{"compound": "CoMnF6", "space_group": "C2", "method": "r²SCAN+U", "volume [Å³ per atom]": 12.2}
{"compound": "Tl2CeCl6", "space_group": "Fm-3m", "method": "DFT-r2SCAN", "volume [Å³ per atom]": 30.3}
{"compound": "HfTa3Ge2", "space_group": "P4mm", "method": "DFT-PBE", "volume [Å³ per atom]": 17.9}
{"compound": "NaMnSbO4", "space_group": "P4/nmm", "method": "r²SCAN+U", "volume [Å³ per atom]": 12.9}
{"compound": "Cs2KAcI6", "space_group": "R3", "method": "r²SCAN+rVV10", "volume [Å³ per atom]": 52.2}
{"compound": "Zr2CoRu5B2", "space_group": "P4/mbm", "method": "DFT-r2SCAN", "volume [Å³ per atom]": 13.2}
{"compound": "Hf2IrGe", "space_group": "P21/m", "method": "DFT-PBE", "volume [Å³ per atom]": 19.2}
{"compound": "CsRbKP", "space_group": "P-3m1", "method": "DFT-r2SCAN", "volume [Å³ per atom]": 40.1}
{"compound": "Na2PdTe", "space_group": "Fm-3m", "system": "treated as non-magnetic", "method": "r²SCAN+rVV10", "volume [Å³ per atom]": 21.7}
{"compound": "Fe2SiO4F", "space_group": "C2/m", "method": "r²SCAN+U", "volume [Å³ per atom]": 12.5}
{"compound": "TiTeI2", "space_group": "C2/m", "method": "DFT-HSE06", "volume [Å³ per atom]": 38.5}
{"compound": "LuB3C3", "space_group": "R-3c", "method": "DFT-r2SCAN", "volume [Å³ per atom]": 10.9}
{"compound": "Cu4FeS5", "space_group": "I-4", "method": "DFT-PBE", "volume [Å³ per atom]": 17.7}
{"compound": "KDy2NiO5", "space_group": "Pnma", "method": "DFT-r2SCAN", "volume [Å³ per atom]": 13.1}
{"compound": "CoSi2O5", "space_group": "Cccm", "method": "r²SCAN+U", "volume [Å³ per atom]": 14.6}
{"compound": "palladous chloride", "space_group": "Immm", "method": "DFT-PBE", "volume [Å³ per atom]": 26.1, "expt.": "PdCl2 (Pnnm): volume = 23.33 Å³/atom (diffraction)"}
{"compound": "Rh2Sn", "space_group": "Pnma", "method": "DFT-PBE", "volume [Å³ per atom]": 16.1, "expt.": "volume = 15.94 Å³/atom (diffraction)"}
{"compound": "AgBiSnSe3", "space_group": "P3m1", "method": "r²SCAN+rVV10", "volume [Å³ per atom]": 25.4}
{"compound": "Li7Si2", "space_group": "P-3m1", "method": "DFT-PBE", "volume [Å³ per atom]": 14.7}
{"compound": "NiCoVSe4", "space_group": "Imma", "method": "DFT-r2SCAN", "volume [Å³ per atom]": 19.4}
{"compound": "Si2O3ClF", "space_group": "P3", "method": "optB86b-vdW", "volume [Å³ per atom]": 19.0}
{"compound": "Li3FeP2", "space_group": "Pn-3m", "method": "DFT-PBE", "volume [Å³ per atom]": 14.8}
{"compound": "PdMoF5", "space_group": "Amm2", "method": "r²SCAN+U", "volume [Å³ per atom]": 16.8}
{"compound": "K2PtI6", "space_group": "P4/mnc", "method": "DFT-PBE", "volume [Å³ per atom]": 40.2, "expt.": "volume = 37.90 Å³/atom (diffraction)"}
{"compound": "rubidium nickel trichloride", "space_group": "Pm-3m", "method": "r²SCAN+rVV10", "volume [Å³ per atom]": 22.2, "expt.": "RbNiCl3 (P63/mmc): volume = 24.74 Å³/atom (diffraction)"}
{"compound": "NbO2I", "space_group": "Pnma", "method": "r²SCAN+rVV10", "volume [Å³ per atom]": 19.3}
{"compound": "Na2MnGe2Se6", "space_group": "I4/mcm", "method": "r²SCAN+rVV10", "volume [Å³ per atom]": 25.9, "expt.": "volume = 26.19 Å³/atom (153 K, diffraction)"}
{"compound": "In2ZrF6", "space_group": "C2/c", "method": "DFT-PBE", "volume [Å³ per atom]": 23.7}
{"compound": "CoPdP", "space_group": "P4/nmm", "method": "DFT-PBE", "volume [Å³ per atom]": 12.7}
{"compound": "Pt5C2O2Cl10", "space_group": "Cm", "method": "r²SCAN+D4", "volume [Å³ per atom]": 23.4}
{"compound": "HgAu2Se2", "space_group": "C2/c", "method": "r²SCAN+rVV10", "volume [Å³ per atom]": 25.8}
{"compound": "YPaBr8", "space_group": "P2/c", "method": "r²SCAN+rVV10", "volume [Å³ per atom]": 34.9}